Calculated properties

Experimentally, bulk MgSe (zincblende, F-43m) has a band gap of 4.0 eV. Within PBEsol+D3, zincblende magnesium selenide(110) surface (space group #216) (10.5-Å-thick slab) is found to have a calculated E_gap of 2.7 eV.
RuIr(110) surface (space group #123) (7.6-Å-thick slab) was studied in PBEsol, where its surface energy γ equals 3.5 J/m².
SrAg2Hg(001) surface (space group #63) (11.3-Å-thick slab) was studied in r2SCAN, where its N(E) within ~0.2 eV of EF equals 0.502 states/eV per atom.
When GeSe (Pnma) is measured, the work function is 5.27 eV (photoemission). A sheet of rhombohedral GeSe (space group R3m) (3 layers) was studied in rev-vdW-DF2 (remark: doubtful), where its E_vac − EF equals 3.8 eV.
Within PBE, NaNbO2(11-20) surface (space group #194) (4.5-Å-thick slab) is found to have an ionization energy of 2.7 eV.
An isolated sheet of Hf3Se5Te (space group #8) (thickness 1 layer) was studied in PBEsol, where its EA equals 5.1 eV.
Si_{Ga} (site 4 of 4) in Ga4Te3S (space group #1) (sublattice concentration 1/16) was studied in r2SCAN+D3(BJ) (remark: doubtful), where its energy of substitution equals 1.7 eV.
Within PBEsol, AlBN2(11-20) surface (space group #160) (5.7-Å-thick slab) is found to have an ionization energy of 5.3 eV.
The (11-20) surface plane of NaYO2 (sodium yttrium oxide) (space group #166) (6.8-Å-thick slab) was studied in MACE-MPA-0 (machine-learned potential), where its surface energy γ equals 1.3 J/m².
Ga2NP (space group #156) was studied in HSE06 (remark: doubtful: the k-points may have missed a band edge, or a crossing of bands), where its calculated occupied-unoccupied gap equals 0.190 eV.
Within WC, the (10-11) surface plane of Ga2Se3 (digallium triselenide) (space group #167) (8.0-Å-thick slab) is found to have an EA of 5.0 eV.
In the lab, CoFe (Pm-3m) shows an ordered moment of 2.9 μB (for Fe, ordered alloy, neutron diffraction and magnetometer). CsCl-type CoFe was studied in PBEsol, where its maximum site-projected spin moment equals 2.703 μ_B.